SevenNet-0 (machine-learned potential) run on BaCdMnZn2As2O2 (I4mm) finished: lowest optical-branch frequency at the BZ center (negative for an imaginary mode) = -39.12 cm-1
DFT (PBEsol) run on InGa3Sb3As (R3m) finished: cell volume per atom = 28.5 Å^3/atom
revTPSS run on Cs5AuO2Te (P4/mmm), -0.75% uniaxial strain along [001] (remark: doubtful) finished: CBM effective mass = 0.60 m0
HSE06 hybrid DFT run on MoAg (Pmma) finished: calculated bandgap = 0.00 eV
DFT (PBEsol) run on LuBiAl2O6 (P4/mmm) (remark: doubtful) finished: direction-averaged hole mass mh (harmonic mean) = 1.002 m0
r2SCAN meta-GGA run on B20-type RhGe finished: E_form = -0.49 eV/atom; vs expt.: RhGe (Pnma): formation enthalpy = -113.8 kJ/mol (direct synthesis calorimetry)
PET-OMat-S (machine-learned potential) run on VMnCo4Ga2 (R-3m), R-3m order with 50% unlike pairs finished: ΘD (elastic) = 449.2 K
DFT-LDA run on ZrNi2Cd3 (P6/mmm) finished: cell volume per atom = 16.6 Å^3/atom
PET-MAD-S 1.6 (machine-learned potential) run on Cd8Ge (I4/mmm) finished: cell volume per atom = 21.1 Å^3/atom
HLE17 run on MgSn2Br6 (C2/m) finished: direction-averaged hole mass mh (harmonic mean) = 1.454 m0
HISS+SOC run on BiInS3 (R3m), on the lattice of BiInSe3 (remark: doubtful) finished: direction-averaged hole mass mh (harmonic mean) = 0.956 m0
HSE06 hybrid DFT run on BeSiSb2 (Pmm2) finished: calculated bandgap = 0.40 eV